crystal & symmetry & system & method & remark & work function [eV] & experiment \\
\hline
trigonal MnFeNi intermetallic & #156 & (11-20) face, 3.6 Å film & DFT-PBEsol & doubtful & 4.55 & - \\
PtIrSi2 & Pmn21 & (100) surface, 5.3 Å film & revPBE & - & 4.60 & - \\
rhombohedral AuCd intermetallic & #166 & (11-20) face, 7.5 Å film & DFT-PBEsol & - & 4.46 & - \\
SnCu intermetallic & - & thin (10-10)-oriented layer, about 7 Å thick, with Al for the outermost Sn & DFT-PBEsol & - & 4.25 & - \\
wolframite nickel tungstate(001) surface & - & 9.7 Å film & DFT (LDA) & - & 6.18 & - \\
nickel hydride (NiH) & - & thin (001)-oriented layer, about 7 Å thick & AM05 & - & 4.85 & - \\
monoclinic Hf3C2N(100) surface & #12 & 20.5 Å film & r2SCAN+rVV10 & - & 2.97 & - \\
body-centered cubic niobium(001) surface & - & 9.8 Å film & DFT (LDA) & - & 3.91 & work function 4.02 eV (bcc, single crystal, (001) face) \\
rhombohedral antimony(10-11) surface & - & 10.8 Å film & WC & - & 4.55 & Sb (rhombohedral, R-3m): work function 4.6 eV \\
orthorhombic Ru2Si (ruthenium silicide) & #62 & (001) face, 11.1 Å film & DFT-PBEsol & - & 4.70 & - \\
trigonal NbWCN(11-20) surface & #156 & 8.7 Å film & DFT-r2SCAN & - & 4.39 & - \\
TiSi2 & - & (001) film, about 11 Å thick, with Zr for the outermost Ti & DFT-PBEsol & - & 3.39 & - \\
TaNbSb2 & Imm2 & (010) surface, 9.3 Å film & DFT-PBE & - & 4.57 & - \\
PdNiBi2 & P-3m1 & (11-20) surface, 6.3 Å film & DFT-PBE & - & 4.22 & - \\
orthorhombic iron monoboride (FeB) & #63 & (001) face, 7.4 Å film & DFT-PBE & - & 5.00 & FeB (Pnma): work function 3.6 eV \\
hexagonal molybdenum mononitride (MoN) & #194 & (10-10) face, 7.4 Å film & DFT-PBEsol & - & 4.81 & MoN (phase not stated): work function 5.33 eV (capacitor top electrode material) \\
trigonal VAlBi intermetallic & #151 & (0001) face, 12.1 Å film & DFT-PBE & doubtful & 3.98 & - \\
rock-salt SnTe & Fm-3m & (001) surface, 15.7 Å film & LDA+SOC & - & 4.25 & work function 5.64 eV (rock salt, (001) face, UPS He I) \\
hexagonal BiPd intermetallic & #194 & (10-10) face, 11.2 Å film & PW91 & - & 4.27 & - \\
MoReS2Se2 & Cm & sheet, 2 layers & PBE+D3(BJ) & - & 4.20 & - \\
epsilon-iron monosilicide(001) surface & #198 & 4.4 Å film & DFT-r2SCAN & - & 4.34 & - \\
tetragonal MnFeNi2 intermetallic & #123 & (110) face, 3.7 Å film & DFT-PBE & - & 4.50 & - \\
rutile vanadium dioxide(001) surface & - & 4.2 Å film & DFT-PBE & - & 4.88 & VO2 (P21/c): work function 4.81 eV \\
cubic palladium diselenide (PdSe2) & #205 & (110) face, 8.8 Å film & DFT-PBE & - & 4.90 & PdSe2 (puckered pentagonal layered, Pbca): work function 4.88 eV (film, 20 layers, Kelvin probe force microscopy) \\